Simulation summary

Crystal  Space group  Case  Functional  Remark  Atomic volume [A^3/atom]  expt.
As₄S₅  #11  at 2 GPa  rVV10  -  23.4  As4S5 (P21/m) at ambient pressure: volume 25.17 Å³/atom (diffraction)
F₃IZn₂  #8  -  PET-MAD-S 1.6+D3(BJ) (machine-learned potential)  -  21.7  -
A15 Nb  -  -  DFT-HSE06  -  18.4  Nb (Im-3m): volume 17.98 Å³/atom (diffraction)
Al₂Cd₄NO₄P  #8  -  DFT-PBEsol  -  15.2  -
RuRh2  P-3m1  -  vdW-DF2  -  15.2  -
ordered LiSnBr₀.₅Cl₂.₅  #1  -  DFT-r2SCAN  -  26.3  -
Ge₅PbSi₂  #156  -  DFT-r2SCAN  -  24.0  -
PbLa2TiO6  R-3  -  r²SCAN+rVV10  -  14.7  -
CaSe₂  #15  -  SOGGA11-X  -  26.7  -
CuS  #186  -  DFT-r2SCAN  -  17.2  CuS (P63/mmc): volume 17.04 Å³/atom (diffraction)
MnV₂  #139  under biaxial strain of -0.5% in the (110) plane  r²SCAN+rVV10  -  12.0  -
Al₅As₅Bi₂Ga₂  #160  -  DFT-r2SCAN  -  25.2  -
AgIrS₂  #166  -  DFT-r2SCAN  -  19.6  -
Sc3As2S  Immm  -3% biaxial strain in the (100) plane  PET-MAD-S 1.6 (machine-learned potential)  -  18.8  -
wurtzite CdSe  #186  -  PBEsol+D3  -  27.5  volume 28.05 Å³/atom (diffraction)
SrNiAuGa  R3m  -  DFT-r2SCAN  -  21.6  -
Br₅ClCs₂Ru  #107  -  DFT-r2SCAN  -  34.4  -
Al₅Co₄Si₃  #215  -  DFT-HSE06  -  13.6  -
ordered Ba₀.₅Ca₀.₅Y₂  #123  -  DFT-HSE06  -  39.1  -
MnHgSeTe  P3m1  -  DFT-r2SCAN  not the ground state  30.5  -
LaMnPb  #129  -  SevenNet-0 (machine-learned potential)  not the ground state  27.3  -
Mo₅Ta₃  #229  -  DFT-PBEsol  -  16.1  -
MgMoTi₂  #123  -  DFT-HSE06  -  17.7  -
ordered MgSe₀.₅Te₀.₅  #122  at 4.5 GPa  DFT-r2SCAN  -  27.3  -
Cd₂MgSeTe₂  #5  -  optB88-vdW  -  28.3  -
InAlPSb  R3m  -  PET-OMat-S (machine-learned potential)  -  28.2  -
Co₃CsK₂Se₆  #12  -  PET-OMat-S (machine-learned potential)  -  22.7  -
zinc-blende GaN  F-43m  at 4 GPa  Tersoff (force field)  -  11.2  GaN (P63mc) at ambient pressure: volume 11.52 Å³/atom (diffraction)
Mg₂STe₂Zn  #44  -  DFT-r2SCAN  -  28.2  -
monoclinic InSe  -  -  r²SCAN+D3(BJ)  -  26.9  -
CoNiSi₂Zr  #119  uniaxially strained by -2% along [001]  DFT-PBEsol  -  13.2  -
ordered Pt₃Si₁.₅Ge₀.₅  #12  -  PET-OMat-S (machine-learned potential)  -  15.6  -